First-principles data

According to r2SCAN, the (110) HfTiSi4 surface (space group F222) (4.3 Å thick film) has a work function φ of 3.6 eV.

According to PBE, the (110) L10 MgIn surface (18.3 Å thick film) has a work function φ of 3.9 eV.

According to PBE, Pb substituting for Bi (site 2 of 4) in a sheet of Bi4SSe5 (1 in 8) (remark: doubtful) has a work function φ of 5.8 eV.

According to PBEsol, the (010) Ti2CN surface (space group C2/m) (6.0 Å thick film) has a surface formation energy of 3.5 J m-2.

According to r2SCAN, the (11-20) surface of AgCoO2 (space group R-3m) (8.5 Å film) has an electron affinity of 4.3 eV.

At the HSE06@PBE level, In4Ga2Se5S (space group Cm) shows a calculated energy gap of 1.1 eV.

According to BLYP+D3(BJ), BeSnAs2 (space group R3m) (remark: doubtful) has a bulk modulus B of 101 GPa.

At the HSE06@PBE level, the (11-20) GeSi3 surface (space group R3m) (H-passivated thin film, t = 5.9 Å) shows a calculated minimum direct band gap of 2.150 eV.

At the r2SCAN level, the (010) B33 ZrNi surface (space group Cmcm) (9.9 Å thick film) shows a surface formation energy of 1.6 J m-2.

According to rev-vdW-DF2, a 2D sheet of In2Sb6Se6TeS5 (remark: doubtful) has an electron affinity of 4.6 eV.

As measured, RbCd4As3 (R-3m) has a = 4.475, c = 36.946 Å (200 K, diffraction). At the PBEsol level, RbCd4As3 (space group R-3m) shows a length of lattice vector a of 4.469 Å and a c lattice constant of 36.69 Å.

At the PBE level, Cd4ZnHgSSe5 (space group P1) shows a formation enthalpy of -0.6 eV per atom.

At the PBE+D3(BJ) level, Al4As3Sb (space group Amm2) (remark: doubtful: it includes the strain energy of another functional's geometry) shows a formation enthalpy of -0.3 eV per atom.

According to r2SCAN, the (100) MnP-type PtGe surface (8.6 Å thick film) (remark: doubtful: it includes the strain energy of another functional's geometry) has a surface formation energy of 1.4 J m-2.

At the PET-OMAD-S (machine-learned potential) level, the (10-10) TiSiC2 surface (space group P6_3mc) (5.5 Å thick film) shows a surface formation energy of 1.7 J m-2.

Experimentally, the (110) surface of AlNi (Pm-3m) has a work function of 4.8 eV (single crystal, (110) face). At the r2SCAN level, the (110) B2 AlNi surface (space group Pm-3m) (22.5 Å thick film) shows a work function φ of 4.9 eV.